DFT results

Calculations on the Ru2CoNi (110) surface (Pmmm, No. 47) (4.2 Å slab) with PBEsol (remark: doubtful) yield a magnetic moment per atom of 0.28 μB per atom.
With PBE, we obtain for the Sc5GaN6 (100) surface (C2/m, No. 12) (6.8 Å slab) a conduction band minimum below the vacuum level of 2.81 eV.
Calculations on Fe2CoNi (P4/mmm) with PBE (remark: doubtful: it includes the strain energy of another functional's geometry) yield a ΔH_f of 0.01 eV/atom.
With rVV10, we obtain for GeSb2Se4 (R3m, No. 160) a calculated E_gap of 0.30 eV.
Calculations on the (001) surface of ZrTiO4 (P2/c) (7.7 Å film) with LDA (remark: doubtful: it includes the strain energy of another functional's geometry) yield an E_surf of 1.35 J/m2.
Calculations on a substitutional sulfur impurity at the antimony site (SSb) in ordered InP0.5Sb0.5 (R3m, No. 160) (site fraction 1/7) with PBEsol yield a substitution energy of -0.68 eV.
With HSEsol, we obtain for HgCd2S2Se (P3m1, No. 156) a calculated minimum direct energy gap of 0.843 eV.
Calculations on SRO (I4/mcm, No. 140) with MACE-MPA-0 (machine-learned potential) yield a V/N of 12.5 Å3/atom. Experimentally, SrRuO3 (Pnma) has a volume of 12.08 Å³/atom (diffraction).
With PBE+D3(BJ), we obtain for Bi2Sb4Se2Te7 (C2/m, No. 12) a lattice parameter a of 22.13 Å, a lattice parameter b of 4.251 Å, a c-axis lattice parameter of 10.20 Å, a volumetric mass density of 6.983 g/cm3, an average nearest-neighbor distance ⟨d_NN⟩ of 3.009 Å and an angle between the a and c axes of the conventional cell of 104.1 °.
With LDA, we obtain for the cristobalite-like germanium diselenide (110) surface (I-42d, No. 122) (8.1 Å slab) a calculated minimum direct energy gap of 1.443 eV. Experiment gives bulk GeSe2 (P21/c) a band gap of 2.5 eV (crystalline).
Calculations on a 2D form of BiSb3Se4Te2 (Pm, No. 6) (N = 2 layers) with r2SCAN yield a m_e* of 0.11 m₀.
With PBE, we obtain for the (001) surface of Co3Cu2 (C2/m) (7.9 Å film) a DOS near E_F (about ±0.2 eV) of 1.010 states/eV per atom, a spin polarization P close to the Fermi level of -65.53 % and a largest local magnetic moment (spin contribution) of 1.708 Bohr magnetons.
Calculations on a substitutional iodine impurity at the selenium site (ISe) (8-fold site) in Cu3Se2 (Cmm2, No. 35) (site fraction 1/12) with r2SCAN (remark: doubtful: it includes the strain energy of another functional's geometry) yield a substitution energy of 0.35 eV.
Calculations on the (001) surface of zabuyelite (Li2CO3) (C2/c) (11.5 Å film) with PBE yield a conduction band minimum below the vacuum level of 1.03 eV.
With r2SCAN, we obtain for the (001) surface of Li4NH (I41/a) (7.4 Å film) a conduction band minimum below the vacuum level of 1.21 eV.
Calculations on dhcp cobalt with MACE-MPA-0 (machine-learned potential) yield a V/N of 10.9 Å3/atom. When Co (Fm-3m) is measured, the volume is 11.13 Å³/atom (diffraction).
With HSE06, we obtain for Zn18Te17Cl (R3m, No. 160) a calculated largest energy gap near the Fermi level of 1.631 eV, a calculated energy of the lowest unoccupied state relative to the highest occupied state of 0.000 eV and a largest local magnetic moment (spin contribution) of 0.058 Bohr magnetons.
Calculations on the Zr5CN4 (110) surface (I4/mmm, No. 139) (4.6 Å slab) with PBE yield a DOS near E_F (about ±0.2 eV) of 0.503 states/eV per atom.
Calculations on a 2D form of hexagonal CdH2O2 (N = 4 layers) with rev-vdW-DF2 yield a cleaving energy of 0.48 J/m2.
Calculations on the ordered Hg0.5Zn0.5S0.5Se0.5 (11-20) surface (P3m1, No. 156) (8.0 Å slab) with PET-OMAD-S (machine-learned potential) yield an E_surf of 0.15 J/m2.
Calculations on a neutral boron vacancy defect (VB) in cristobalite-type boron phosphate (30-atom supercell, referenced to the pure elements) with MACE-MPA-0 (machine-learned potential) yield a formation energy E_f of 11.05 eV.
With PBE+D3(BJ), we obtain for a substitutional gallium impurity at the carbon site (GaC) in LiC (Immm, No. 71) (site fraction 1/16) a total magnetization of the cell of 1 Bohr magnetons and a largest local magnetic moment (spin contribution) of 0.186 Bohr magnetons.
With PBE, we obtain for the (11-20) surface of In3TeSeS (P3m1) (6.2 Å film) an E_vac − E_F of 4.26 eV.
With WC, we obtain for a neutral sulfur-on-tellurium antisite (STe) (site 1 of 3) in a sheet of BiSb3S3Te3 (20-atom supercell, referenced to the pure elements) (remark: doubtful: it includes the strain energy of another functional's geometry) a formation energy E_f of -0.14 eV.